Calculated properties

Compound & Space group & Case & Method & Remark & Result & measured \\
\hline
HfZrMoS6 & P-31m & - & TPSS & - & DOS within ~0.4 eV of E$_F$ 0.412 states/eV per atom & - \\
NbTaTi$_2$O$_8$ & C222, orthorhombic & - & r2SCAN & - & volumetric mass density 5.526 g/cm3; average distance from each atom to its closest neighbor 1.993 Å; a 5.532 Å; b lattice parameter 9.773 Å; lattice parameter c 5.532 Å; average nearest-neighbor distance at the 6-coordinate Ta site 1.989 Å & - \\
U3O8 & P-62m & started as Amm2 & PBEsol & - & volumetric mass density 8.566 g/cm3; average distance from each atom to its closest neighbor 2.105 Å; a 6.760 Å; lattice parameter c 4.124 Å; minimum nearest-neighbour distance for U 2.063 Å & U3O8 (orthorhombic, Amm2): density 8.3 g/cm³ (293 K) \\
Li & I4/mmm, tetragonal & - & PET-MAD-S 1.6 (machine-learned potential) & - & bulk modulus K 14 GPa & Li (Im-3m): bulk modulus 11.5 GPa (compressibility) \\
ZnSnP14 & Pnma & +1.5% uniaxial strain along [010] & optB88-vdW & - & calculated VBM–CBM gap 1.32 eV & unstrained ZnSnP14 (Pnma): band gap 1.6 eV \\
ZrTa$_2$CrC$_4$ & R3m, rhombohedral & - & MACE-MPA-0 (machine-learned potential) & - & formation energy per atom -0.51 eV per atom & - \\
FeCo3N & Pm-3m & -1.2% uniaxial strain along [110] & PBEsol & - & net magnetization 1.46 Bohr magnetons per atom & - \\
Cd$_3$Al$_2$P$_4$ & C2/c, monoclinic & - & PBEsol & doubtful & relative permittivity ε$_r$ (electronic contribution, averaged over directions) 12.50; direction-averaged n(0) 3.535 & - \\